Q: What does vdW-DF2 give for the (3 1 1) fluorite-type purple plague surface (12.7 Å thin film) (remark: doubtful: it includes the strain energy of another functional's geometry)?
A: The surface energy is 1.0 J/m2.

Q: What does r2SCAN+rVV10 give for the (1 1 0) Ti2CoZn surface (space group #123) (6.3 Å thin film)?
A: The magnetic moment per atom is 0.1 μB/atom.

Task: estimate the DFT-PBEsol result for the (0001) PdCu3Ga3 surface (space group #176) (6.3 Å thin film).
Answer: surface energy 1.1 J/m2

Q: What does DFT (LDA) give for the (0 1 0) TiNbMo4 surface (space group #65) (14.3 Å thin film) (remark: doubtful)?
A: The N(E) within ~0.2 eV of E_F is 1.190 states/eV per atom.

Q: What does DFT (r2SCAN) give for a Cd-for-Ag substitution (10-fold site) in SrAuAg2 (space group #160) (1 of 16 replaced)?
A: The substitutional energy is -0.2 eV.

Task: estimate the DFT-PBEsol result for a neutral P vacancy (next to 3 Al and 1 In) in In2AlPAs2 (space group #156) (supercell of 48 atoms) (remark: doubtful).
Answer: total magnetic moment per cell 0.048 μ_B and maximum local spin moment 0.003 μ_B

Task: estimate the DFT (r2SCAN) result for MoNiAs (space group P-62m).
Answer: computed bandgap 0.0 eV

Q: What does DFT (r2SCAN) give for B substituting for C (site 1 of 3) in Ti3MoC3N (space group R3m) (1 in 12)?
A: The a-axis length is 3.048 angstrom, the unit-cell parameter c is 29.97 angstrom, the avg. dopant–NN distance (6 neighbors) is 2.178 angstrom and the relative change in volume per atom is 0.524 %.

Q: What does DFT-PBEsol give for Cr substituting for Ti in Ti2AlN (space group P63/mmc) (1 in 16)?
A: The N(E) within ~0.4 eV of E_F is 0.461 states/eV per atom, the spin polarisation near the Fermi level is 1.18 %, the total magnetic moment per cell is 1.006 μ_B and the maximum local spin moment is 0.978 μ_B.

Task: estimate the rev-vdW-DF2 result for the (1 0 0) CaRuAsF surface (space group #129) (4.0 Å thin film) (remark: doubtful: it includes the strain energy of another functional's geometry).
Answer: surface energy 1.3 J/m2

Q: What does SevenNet-l3i5 (machine-learned potential) give for an Ir-for-Ru substitution (next to 3 Sb and 6 U) in URuSb (space group #189) (1 of 9 replaced)?
A: The substitutional energy is -0.7 eV.

Task: estimate the DFT (r2SCAN) result for MgAg2SiS4 (space group #121).
Answer: elastic stiffness c33 83.06 GPa, elastic stiffness c44 21.50 GPa, Poisson's ratio (Voigt–Reuss–Hill average) 0.372, longitudinal wave velocity of the polycrystalline aggregate 4.819 km s⁻¹, transverse acoustic velocity v_T in polycrystalline form 2.178 km s⁻¹ and θ_D from elastic constants 262.4 K

Task: estimate the DFT (r2SCAN) result for tetragonal perovskite SRO (space group #140).
Answer: a-axis length 5.521 angstrom and unit-cell parameter c 7.961 angstrom

Q: What does hybrid DFT (HSE06) give for BeZn3Se4 (space group #121)?
A: The computed largest energy gap near the Fermi level is 2.995 eV and the computed gap between the highest occupied and lowest unoccupied levels is 2.995 eV.

Q: What does DFT (r2SCAN) give for a neutral Si-on-C antisite in Sc3SiC (space group #221) (pure-element reservoirs, 35-atom supercell)?
A: The formation energy is 4.3 eV.

Task: estimate the LDA (VWN) result for Ta4Al5 (space group I4/mmm).
Answer: N(E) within ~0.2 eV of E_F 0.376 states/eV per atom

Task: estimate the hybrid DFT (HSE06) result for Fe7PtNi6 (space group P4/mmm) (remark: doubtful: it relaxed to a cell whose proportions differ from the given one's by over 8%).
Answer: N(E) within ~0.4 eV of E_F 0.344 states/eV per atom, spin polarisation near the Fermi level -35.15 % and maximum local spin moment 3.455 μ_B

Task: estimate the DFT (LDA) result for the (0 0 1) Ti2Sn surface (space group #139) (4.5 Å thin film).
Answer: work function φ 3.6 eV

Task: estimate the hybrid DFT (HSE06) result for the (0001) surface of Sc3Rh2 (space group P-3m1) (5.5 Å film) (remark: doubtful: it includes the strain energy of another functional's geometry).
Answer: surface energy 1.0 J/m2

Task: estimate the hybrid DFT (HSE06) result for a (010) slab of Hf2Co2Zn (~10 Å thick, indexed on the ordered crystal's axes).
Answer: N(E) within ~0.2 eV of E_F 0.437 states/eV per atom

Q: What does DFT-PBEsol give for As substituting for P in EuPdP (space group P63/mmc) (1 in 8)?
A: The a-axis length is 4.128 angstrom, the unit-cell parameter c is 8.100 angstrom, the avg. dopant–NN distance (3 neighbors) is 2.459 angstrom and the relative change in volume per atom is 0.916 %.

Task: estimate the DFT (r2SCAN) result for the (001) surface of ZrFe4Si2 (space group P42/mnm) (9.2 Å film).
Answer: work function φ 4.5 eV

Task: estimate the DFT-PBEsol result for CaLaCo4As4 (space group P4/mmm).
Answer: transverse acoustic velocity v_T in polycrystalline form 2.620 km s⁻¹ and θ_D from elastic constants 344.1 K

Task: estimate the DFT (r2SCAN) result for IrRh4Al5 (space group #123).
Answer: computed bandgap 0.0 eV

Q: What does hybrid DFT (HSE06) give for dicobalt silicide (space group #62)?
A: The magnetic moment per atom is 0.7 μB/atom.

Task: estimate the DFT (r2SCAN) result for Mg2CdZnO4 (space group #65) (remark: doubtful).
Answer: hole effective mass (harmonic mean over directions) 0.706 mₑ

Q: What does vdW-DF2 give for ZnSe (space group Cmc21)?
A: The G_VRH is 22.85 GPa, the aggregate Young's modulus Y (VRH) is 58.83 GPa, the Poisson's ratio (Voigt–Reuss–Hill average) is 0.287, the longitudinal wave velocity of the polycrystalline aggregate is 4.047 km s⁻¹, the transverse acoustic velocity v_T in polycrystalline form is 2.212 km s⁻¹ and the θ_D from elastic constants is 249.0 K.
As measured, ZnSe (F-43m) has a shear modulus of 29.1 GPa, a Young's modulus of 67 GPa (polycrystal, standard CVD), a Poisson's ratio of 0.28 (polycrystal, CVD), a longitudinal speed of sound of 4.58 km/s, a transverse speed of sound of 2.46 km/s and a Debye temperature of 276 K (calorimetric, T→0 limit from published cryogenic heat capacities).

Q: What does DFT (r2SCAN) give for a neutral Ca-on-Ru antisite in Ca3Ru4Ga4 (space group #217) (supercell of 33 atoms)?
A: The mean outward displacement of first-shell atoms from the defect site is 0.198 angstrom and the largest displacement of a host atom is 0.425 angstrom.

Q: What does HSE06+D3 give for a 2D sheet of aluminum chloride (space group #148) (layer count 2)?
A: The cleavage energy E_cl is 0.1 J/m2.

Q: What does DFT (r2SCAN) give for a neutral Br vacancy in hexagonal LaBr3 (space group P63/m) (24-atom cell, Br-rich)?
A: The formation energy is 3.7 eV.

Task: estimate the DFT (r2SCAN) result for a neutral Al vacancy in Ag3GaAl2 (space group Pmmn) (24-atom cell).
Answer: mean outward displacement of first-shell atoms from the defect site -0.029 angstrom and largest displacement of a host atom 0.113 angstrom

Q: What does PET-OMat-S (machine-learned potential) give for a Zn-for-Cd substitution (6-fold site) in Au3Cd5 (space group #15) (1 of 20 replaced)?
A: The substitutional energy is -0.1 eV.